Calculated properties

* Mo3C2H (P-62m): r2SCAN meta-GGA bulk modulus 257 GPa
* VCo2Ni6Si2 (Immm, no. 71): GGA-PBEsol bulk modulus 223 GPa
* V3Mn6AlSi2 (Immm, no. 71): r2SCAN meta-GGA bulk modulus 111 GPa
* tungsten dioxide (WO2) (Pmna, no. 53): r2SCAN+U bulk modulus 154 GPa
* Co3NiAlSi3 (Pm, no. 6): r2SCAN meta-GGA bulk modulus 181 GPa
* PbY2ZrO6 (R3, no. 146): r2SCAN meta-GGA bulk modulus 143 GPa
* Zr6Nb3C2N7 (P-6m2): r2SCAN meta-GGA bulk modulus 273 GPa
* IrCuZn3 (Cmmm, no. 65): r2SCAN meta-GGA bulk modulus 163 GPa
* Y2ZrSnO6 (C2): r2SCAN meta-GGA bulk modulus 145 GPa
* PdPt3Cu6 (P2_1/m, no. 11): r2SCAN meta-GGA bulk modulus 195 GPa
* Mn3WO6 (Pc): r2SCAN+U bulk modulus 151 GPa
* LiMnMoO4F (Cc, no. 9): r2SCAN meta-GGA bulk modulus 41 GPa
* BaFe2(PO4)2 (P1): r2SCAN+U bulk modulus 75 GPa
* Zr3TaMoTc3C4 (P4mm, no. 99): r2SCAN meta-GGA bulk modulus 265 GPa
* Ru15O32 (Fmmm, no. 69): r2SCAN meta-GGA bulk modulus 226 GPa
* CeThO4 (R-3m, no. 166): r2SCAN meta-GGA bulk modulus 194 GPa
* CrTiMoO6 (P42nm): r2SCAN+U bulk modulus 237 GPa
* FeCo (P6_3/mmc, no. 194): r2SCAN meta-GGA bulk modulus 189 GPa [experiment: FeCo (Pm-3m): bulk modulus = 188 GPa (300 K)]
* cubic perovskite strontium cobaltite (Pm-3m, no. 221): r2SCAN meta-GGA bulk modulus 163 GPa
* cubic BZO (Pm-3m, no. 221): r2SCAN meta-GGA bulk modulus 163 GPa
* elpasolite K2LiAlH6: r2SCAN meta-GGA bulk modulus 32 GPa
* WMo2N6 (R32, no. 155): r2SCAN meta-GGA bulk modulus 358 GPa
* Fe4Ru7PdSn4 (P-43m): r2SCAN meta-GGA bulk modulus 212 GPa
* BaSr2PbO (P4/mmm, no. 123): r2SCAN+rVV10 bulk modulus 45 GPa
* NaOH (Pbcm): r2SCAN meta-GGA bulk modulus 44 GPa
* Fe3Bi (P63/mmc): r2SCAN meta-GGA bulk modulus 87 GPa
* RbK5Si6B18 (P3m1, no. 156): r2SCAN meta-GGA bulk modulus 98 GPa
* Ag3(HSeO4)(SeO4) (P1, no. 1): r2SCAN meta-GGA bulk modulus 30 GPa
* YFe2RuB2 (R-3m): r2SCAN meta-GGA bulk modulus 178 GPa
* Ba2BiGaO6 (Fm-3m, no. 225): r2SCAN meta-GGA bulk modulus 137 GPa
* HfTiC2 (R-3m, no. 166): r2SCAN meta-GGA bulk modulus 250 GPa
* NiTeO3 (R-3): r2SCAN+rVV10 bulk modulus 43 GPa